Simulation summary

Pb$_2$HfTiO$_6$ [No. 123] (at 6 GPa) was studied in r²SCAN, where its harmonic mean of the directional hole effective masses equals 0.448 m₀. Si$_6$Ge$_5$Sn [No. 156] (-1% uniaxial strain along [0001]) was studied in PBEsol, where its mean lateral strain ε$_{lat}$ equals 0.198 %. Within PBE, LuAuSn [No. 216] (+0.8% uniaxial strain along [001]) is found to have a volume of 25 Å³ per atom. Experimentally, unstrained LuAuSn (F-43m) has a volume of 23.58 Å³/atom (diffraction). ordered Sn$_{0.5}$Ge$_{0.5}$O [No. 8] was studied in rev-vdW-DF2, where its electron band mass equals 0.34 m₀. Within PBE, Co3Fe [P-3m1] is found to have a magnetization M of 1.8 μ_B/atom. MnPt5Ni6 [P4/mmm] (+1% biaxial strain in the (001) plane) was studied in PBEsol, where its magnetization M equals 0.7 μ_B/atom. ZrNb$_3$C$_4$ [No. 166] was studied in PBEsol, where its lattice parameter a equals 3.182 Å, its c equals 31.20 Å, its ρ equals 7.613 g/cm³ and its mean distance to the closest neighbouring atom equals 2.242 Å. KScAg$_4$O$_4$ [No. 119] (at 10 GPa) was studied in PBEsol (remark: doubtful), where its harmonic mean of the directional hole effective masses equals 1.539 m₀.